Calculated properties

At the PBEsol level, SrWO4 (P2/c, monoclinic) shows a volume of 14 Å³ per atom.
According to TM, CaSe2 (Cmcm, orthorhombic) has a volume of 26 Å³ per atom.
At the LDA level, ZnWO4 (P2/c) shows a volume of 11 Å³ per atom. In the lab, ZnWO4 (P2/c) shows a volume of 11.03 Å³/atom (diffraction).
According to r2SCAN, CuHg2AlSe4 (I-4, tetragonal) has a volume of 25 Å³ per atom.